Simulation summary

When rhombohedral perovskite NbKO$_3$ is calculated with r2SCAN+rVV10, the cell volume per atom is 12.9 A^3/atom. In experiments on NbKO3 (P4mm), the volume is 12.98 Å³/atom (diffraction).

We ran r2SCAN on CaO$_2$ [Pnnm, no. 58] and found that its formation energy per atom is -2.09 eV per atom. In experiments on CaO2 (CaC2 type, I4/mmm), the formation enthalpy is -157.5 kcal/mol (298 K).

We ran r2SCANh on MgGa(CN$_2$)$_2$(OH) [Cc, no. 9] and found that its static dielectric constant is 9.1.

We ran r2SCAN with the gap of VASP's r2SCAN, with independent particles on Cs4MgZn5Te8 [I222] (gap: own, wavelength: 248, period: 100, width: 30, height: 150) and found that its 248 nm refractive index (RI) of the film is 2.51 and its imaginary part of the film's refractive index at 248 nm is 1.72.

When Bi$_4$SrSi$_3$O$_{13}$ [P6$_3$, no. 173] is calculated with r2SCAN, the net magnetization is 0.00 Bohr magnetons per atom.

When Al$_4$GaN$_5$ [R3m, no. 160] (temperature: 300, grain: 20) is calculated with r2SCAN, the Γ$_{4ph}$/Γ$_{total}$ of heat-carrying phonons at 300 K (r2SCAN, BTE) is 1.9 % and the r2SCAN BTE mean free path Λ$_{50}$ at 50% thermal conductivity accumulation at 300 K is 138.2 nm.

When Au5HgSi [P4/mmm] is calculated with r2SCAN, from the Fermi surface, the average Drude plasma frequency is 7.18 eV.

We ran Boltzmann equation in PET-MAD, on a structure that the potential relaxed and DFT didn't on PtMgAg$_2$S$_4$ [C2/m, no. 12] (temperature: 300) and found that its Tr(κ$_L$)/3 at 300 K (BTE, ML interatomic potential) is 6.43 W/m·K, its lattice thermal conductivity (LTC) along the highest-LTC direction, MLFF-based BTE, 300 K is 7.96 W/m·K, its lattice contribution to the thermal conductivity at 300 K, minimized over direction (Boltzmann equation, ML interatomic potential) is 3.63 W/m·K, its κ$_L$ anisotropy (max/min) at 300 K from the phonon BTE with an ML potential is 2.19, its isotropic average of κ$_l$ at 300 K in the absence of isotopic disorder (MLFF-based Boltzmann transport calculation) is 6.50 W/m·K and its MLIP-predicted mean relative line width of the phonon modes at 300 K from the Peierls-Boltzmann equation is 2.28 %.

We ran r2SCAN+rVV10 on ZrSc$_2$N$_3$ [Immm, no. 71] and found that its cell volume per atom is 11.5 A^3/atom.

When Pd$_2$Fe [I4/mmm, no. 139] is calculated with r2SCAN, the computed band-gap energy is 0.00 eV.

We ran HSEsol, of the electrons alone, at long wavelengths on AlGa$_2$As$_3$ [P3m1, no. 156] and found that its linear birefringence is 0.016 and its real part of the refractive index is 3.145.

We ran r2SCAN on W$_2$BaLi$_2$O$_8$ [P2$_1$/c, no. 14] and found that its cell volume per atom is 16.6 A^3/atom.

We ran r2SCAN on the (321) surface of Pd16Se7 [I-43m] (remark: perhaps lowered by a distortion) and found that its surface formation energy is 0.89 J m⁻².

When ullmannite-type IrBiS is calculated with r2SCAN+rVV10, the formation energy per atom is -0.36 eV per atom.

When Al$_2$HgGe$_2$O$_6$ [P$\bar{3}$1m, no. 162] is calculated with HSE06, the ion-clamped dielectric constant is 3.34, the minimum optical phonon frequency at q = 0 is 77 cm⁻¹ and the wavenumber of the highest vibrational mode at the Brillouin zone center with TO–LO splitting is 840 cm⁻¹.

We ran r2SCAN+rVV10 with independent particles and HSE06's gap, where absorption reaches 1 per μm on Ba16GeO17 [P1] (remark: 1.04 eV above the gap) and found that its photon energy at which the absorption coefficient reaches 1 μm⁻¹ is 3.49 eV.